crystal & space group & system & functional & remark & result & observed \\
\hline
Y$_{2}$CN$_{2}$O$_{2}$ & No. 194 & neutral carbon vacancy defect, 42-atom cell & RS-DDH & doubtful & calculated largest E$_{g}$ near the Fermi energy 3.149 eV & - \\
Tl$_{2}$MnSnTe$_{4}$ & No. 121 & - & DFT-LDA & not the ground state & calculated largest E$_{g}$ near the Fermi energy 0.273 eV; calculated highest occupied to lowest unoccupied eigenvalue gap 0.273 eV & - \\
ordered In$_{0.2}$Ga$_{0.8}$P & No. 160 & zinc dopant on a gallium site (site 2 of 4), 25% Zn & r2SCAN meta-GGA & - & calculated largest E$_{g}$ near the Fermi energy 1.245 eV; calculated highest occupied to lowest unoccupied eigenvalue gap 0.000 eV & - \\
ordered W$_{0.5}$Mo$_{0.5}$S$_{1.5}$Te$_{0.5}$ & No. 6 & - & HSEsol & - & calculated largest E$_{g}$ near the Fermi energy 1.039 eV; calculated highest occupied to lowest unoccupied eigenvalue gap 1.039 eV & - \\
ordered Mg$_{0.375}$Cd$_{0.625}$Se & No. 6 & arsenic dopant on a selenium site (site 6 of 6), 1 in 16 & r2SCAN meta-GGA & - & calculated largest E$_{g}$ near the Fermi energy 1.089 eV; calculated highest occupied to lowest unoccupied eigenvalue gap 0.497 eV & - \\
ordered Ba$_{0.5}$Sr$_{0.5}$SeO$_{3}$ & No. 148 & antimony dopant on a selenium site, 1 in 8 & HSEsol & - & calculated largest E$_{g}$ near the Fermi energy 3.111 eV; calculated highest occupied to lowest unoccupied eigenvalue gap 1.817 eV; net spin magnetisation per cell 1 μB; largest single-site spin moment (m$_{max}$) 0.355 μB & - \\
La$_{2}$Se$_{2}$HF & No. 187 & - & HSE06 hybrid DFT & - & calculated largest E$_{g}$ near the Fermi energy 2.644 eV; calculated highest occupied to lowest unoccupied eigenvalue gap 2.644 eV & - \\
NaBaBO$_{3}$ & No. 12 & - & HSE06 hybrid DFT & - & calculated largest E$_{g}$ near the Fermi energy 5.480 eV; calculated highest occupied to lowest unoccupied eigenvalue gap 5.480 eV & - \\
MgZn3Si2O8 & Imm2 & Li substituting for Mg, 1 in 4 & DFT (PBEsol) & - & calculated largest E$_{g}$ near the Fermi energy 2.418 eV; calculated highest occupied to lowest unoccupied eigenvalue gap 0.000 eV & - \\
Ga8P5As3 & P3m1 & Ge substituting for Ga (site 2 of 8), 1 in 24 & DFT-LDA & - & calculated largest E$_{g}$ near the Fermi energy 0.347 eV; calculated highest occupied to lowest unoccupied eigenvalue gap 0.000 eV & - \\
Zn$_{3}$Se$_{2}$Te & No. 21 & neutral hydrogen interstitial, 24-atom cell & r2SCAN meta-GGA & - & calculated largest E$_{g}$ near the Fermi energy 1.504 eV; calculated highest occupied to lowest unoccupied eigenvalue gap 0.000 eV & - \\
InGa$_{5}$P$_{6}$ & No. 25 & neutral indium on the gallium site (site 2 of 3), 24-atom cell & HSE06 hybrid DFT & - & calculated largest E$_{g}$ near the Fermi energy 2.128 eV; calculated highest occupied to lowest unoccupied eigenvalue gap 2.128 eV & - \\
NaCaClBr$_{2}$ & No. 63 & - & HISS & - & calculated largest E$_{g}$ near the Fermi energy 6.051 eV; calculated highest occupied to lowest unoccupied eigenvalue gap 6.051 eV & - \\
alpha-NaVO$_{3}$ & - & - & DFT (PBEsol) & - & calculated largest E$_{g}$ near the Fermi energy 3.253 eV; calculated highest occupied to lowest unoccupied eigenvalue gap 3.253 eV & band gap = 3.1 eV (powder, 295 K, diffuse reflectance) \\
chalcopyrite AgGaS$_{2}$ & No. 122 & molybdenum dopant on a gallium site, 1 in 10 & B3LYP & - & calculated largest E$_{g}$ near the Fermi energy 1.226 eV; calculated highest occupied to lowest unoccupied eigenvalue gap 1.226 eV; net spin magnetisation per cell 1 μB; largest single-site spin moment (m$_{max}$) 0.669 μB & undoped AgGaS2 (I-42d): band gap = 2.7 eV (77 K, photoluminescence excitation) \\
La$_{2}$OS$_{2}$ & No. 72 & - & DFT-LDA & - & calculated largest E$_{g}$ near the Fermi energy 0.957 eV; calculated highest occupied to lowest unoccupied eigenvalue gap 0.957 eV & - \\